Simulation summary

Compound	Symmetry	Case	experiment	Theory	Calculated E_g [eV]
Li2SrGeS4	I-42m	-	band gap = 3.75 eV (tetragonal)	PBEsol	1.99
(010) orthorhombic Zr-Fe-Co compound Zr₆FeCo₅ surface	Cmmm	thickness t = 13.3 Å	-	BEEF-vdW	0.00
CaNi2SiAs	I4mm	(100) surface, 4.0 Å film	-	r2SCAN-L	0.00
(112̄0) hexagonal Cr-Ir compound CrIr surface	P6̄m2	thickness t = 6.6 Å	-	HSE06	0.00
(0001) hexagonal Mg₃BN₃ surface	P6₃/m	thickness t = 4.5 Å	-	MVS	2.74
TaNb2Mo8	C2/m	-	-	HSE06	0.00
HgZn2SSe2	Imm2	-	-	HISS	1.77
La-Ir-Al compound LaIr₂Al₂	-	thin (100)-oriented layer, around 8 Å in thickness, indices relative to the ordered structure's axes, outermost Al exchanged for Ga	-	HISS	0.00
monoclinic GeSSe	P2₁/c	-	-	SCAN+rVV10	2.19
Ga2Si2O7	P21/c	-	-	BEEF-vdW	4.03
Au₈Sb (gold antimonide)	-	thin (110)-oriented layer, thickness ~13 Å, Ag replacing the outermost Au atoms	-	HSE06	0.00
orthorhombic Cd₂HgTe₃ (cadmium mercury telluride)	Cmc2₁	(010) facet, thickness t = 11.9 Å	-	HSE06	1.64
V2Pt3	I4/mmm	-	-	HSE06	0.00
orthorhombic TaMoSi (tantalum molybdenum silicide)	Ima2	-	-	HISS	0.00
Ba2Pt4Cu5Au	Cmmm	-	-	PBEsol	0.00
TiIrCoGe	I-4m2	-	-	HSE06	0.00
monoclinic Y₂Fe₃RuAs₂P₂	C2	-	-	PBEsol	0.00
Ti2TaMo6	C2/m	(001) surface, 8.2 Å film	-	r²SCAN	0.00
orthorhombic Cs₂AgAuBr₃Cl₃	Fmm2	-	-	HSE06@PBE	1.33
Cu4ZnCdAl2Te8	Amm2	-	-	LDA	0.00
BaCu2S2	Pnma	-	band gap = 2.3 eV (α)	HSE06	2.12
monoclinic AgCNS	C2/c	-	AgCNS (C2/c): band gap = 3.4 eV (powder, nanostructure, diffuse reflectance)	AM05	2.44
tetragonal AuInTe₂ (gold indium telluride)	I4̄2m	(001) facet, thickness t = 13.8 Å	-	LDA	1.23
trigonal Li₂ZrF₆ (lithium zirconium fluoride)	P3̄1m	-	-	HISS	10.32